DFT results

Within DFT-r2SCAN, Sn substituting for Se in 2H-TaSe2 (space group P63/mmc) (1 in 16) (remark: doubtful: it includes the strain energy of another functional's geometry) is found to have a ΔE$_{sub}$ of 2.60 eV.

Mercury replacing magnesium in Mg1 Rh2 Si1 (space group #123) (1 in 8) was studied in mBEEF, where its DOS within ~0.4 eV of E$_{F}$ equals 0.293 states/eV per atom.

Within DFT-HSE06, Au3 Rb1 Se2 (space group #164) is found to have an atomic volume of 32.0 A^3/atom. In the lab, it shows a volume of 28.17 Å³/atom (diffraction).

Within DFT-HSE06, a neutral vacancy on the ruthenium sublattice in Ag1 O3 Ru1 (space group #47) (30-atom cell) is found to have a DOS within ~0.4 eV of E$_{F}$ of 0.216 states/eV per atom.

Niobium replacing scandium in Cu5 Sc1 Sn2 (space group #123) (1 in 4) was studied in vdW-DF2, where its DOS within ~0.4 eV of E$_{F}$ equals 0.306 states/eV per atom.

Within DFT-HSE06, the (10-10) surface of Pd2Te3 (space group P-3m1) (14.2 Å film) is found to have an electron work function of 4.91 eV.

zinc blende MgSe was studied in DFT-HSE06, where its calculated largest energy gap near the Fermi level equals 3.627 eV and its calculated electronic gap between occupied and empty levels equals 3.627 eV. In experiments on it, the band gap is 4.05 eV (zinc blende, 300 K).

The (10-10) surface plane of Cr1 Ir2 (space group #189) (12.4 Å film) was studied in DFT-PBEsol, where its average nearest-neighbour interatomic distance equals 2.515 Å, its distance between the top and bottom atomic planes of the slab equals 10.44 Å and its separation of the closest pair of atoms equals 2.472 Å.

Within DFT (LDA), the (10-10) surface of Y2ZrN3 (space group P-3m1) (11.6 Å film) (remark: doubtful: it includes the strain energy of another functional's geometry) is found to have a γ$_{surf}$ of 2.60 J/m2.

The (11-20) surface plane of In2 La2 Ni1 Pt3 (space group #156) (11.4 Å film) was studied in r²SCAN+rVV10, where its electron work function equals 3.50 eV.

Si5Ge3N16 (space group P-1) was studied in DFT-HSE06, where its calculated electronic band gap equals 4.90 eV.

Within MACE-MPA-0 (machine-learned potential), erbium replacing yttrium (6-fold site) in Cu1 O6 Y3 (space group #2) (1 in 9) is found to have a ΔE$_{sub}$ of -0.15 eV.

The (11-20) surface plane of Co1 Ni2 Pd1 (space group #160) (3.8 Å film) was studied in DFT-r2SCAN, where its γ$_{surf}$ equals 2.09 J/m2.

A neutral native potassium interstitial in Al1 Hg2 K1 S4 (space group #23) (32-atom cell, from the pure elements) was studied in MACE-MPA-0 (machine-learned potential), where its defect formation enthalpy ΔH$_{f}$ equals -1.08 eV.

Within MS-B86bl, a neutral zirconium antisite on the vanadium site in F1 O4 V1 Zr1 (space group #12) (28-atom cell) is found to have a net spin magnetisation per cell of 1 μ_B and a maximum site-projected spin moment of 0.390 μ_B.

Within r²SCAN+D3(BJ)-ATM, MgCdZn2Se4 (space group Cm) is found to have a calculated electronic band gap of 1.77 eV.

Within DFT-HSE06, bismuth replacing niobium in Nb1 Pd2 (space group #71) (1 in 9) is found to have a ΔE$_{sub}$ of 1.34 eV.

BaMn2PAs (space group I4mm) was studied in HSEsol, where its maximum site-projected spin moment equals 3.817 μ_B.

Within WC, the (10-11) surface plane of Co3 Hf2 Sc2 (space group #166) (11.2 Å film) (remark: doubtful: it includes the strain energy of another functional's geometry) is found to have a γ$_{surf}$ of 1.99 J/m2.

Aluminum replacing copper in orthorhombic CuGeO$_{3}$ (1 in 8) was studied in r²SCAN0 (remark: not the ground state; doubtful: the moment doesn't fit the electron count, so bands are partly filled on this k-mesh), where its calculated largest energy gap near the Fermi level equals 3.643 eV, its calculated electronic gap between occupied and empty levels equals 0.000 eV, its net spin magnetisation per cell equals 6.25 μ_B and its maximum site-projected spin moment equals 0.812 μ_B. In the lab, undoped CuGeO3 (orthorhombic chain germanate, Pmma) shows a band gap of 3.5 eV (optical absorption).

A neutral vacancy on the boron sublattice (site 2 of 3) in Al2 B5 N7 (space group #8) (42-atom cell) was studied in DFT (LDA), where its net spin magnetisation per cell equals 0.999 μ_B and its maximum site-projected spin moment equals 0.609 μ_B.

P6 Pt4 Sr1 (space group #15) was studied in DFT-HSE06, where its calculated largest energy gap near the Fermi level equals 0.805 eV and its calculated electronic gap between occupied and empty levels equals 0.805 eV.

Within BEEF-vdW, As2 S1 Sc6 (space group #12) is found to have a DOS within ~0.4 eV of E$_{F}$ of 0.959 states/eV per atom.

Within DFT (LDA), BaMgIn2Ga2 (space group P-3m1) is found to have a DOS within ~0.4 eV of E$_{F}$ of 0.500 states/eV per atom.

Within DFT-PBEsol, a neutral magnesium antisite on the indium site in In3 Mg3 Pt2 Rh1 (space group #157) (54-atom cell, from the pure elements) is found to have a defect formation enthalpy ΔH$_{f}$ of -0.03 eV.

A sheet of Sn2PtS6 (space group R-3) (1 layer) was studied in rev-vdW-DF2, where its electron affinity equals 4.85 eV.

Hf2 N3 Sc2 (space group #12) was studied in DFT-PBEsol, where its elastic Debye temperature θ$_{D}$ equals 540.8 K.

A neutral vacancy on the magnesium sublattice in Mg2 Pd1 Sr1 (space group #63) (32-atom cell, from the pure elements) was studied in DFT-HSE06 (remark: doubtful: it includes the strain energy of another functional's geometry), where its defect formation enthalpy ΔH$_{f}$ equals 1.17 eV.

Within AM05, iron replacing ruthenium in K1 O3 Ru1 (space group #166) (1 in 8) (remark: doubtful: it includes the strain energy of another functional's geometry) is found to have a ΔE$_{sub}$ of -0.43 eV.

Ca1 Ga4 Ni1 Pd2 (space group #166) was studied in DFT-PBEsol, where its DOS within ~0.2 eV of E$_{F}$ equals 0.362 states/eV per atom.

Bi1 P1 Sr2 Zn1 (space group #36) was studied in MACE-MPA-0+D3(BJ) (machine-learned potential), where its heat of formation equals -0.80 eV per atom.

Within HISS+SOC, the (10-11) surface plane of C1 Hf2 N4 (space group #164) (8.5 Å film) is found to have an IP of 6.63 eV.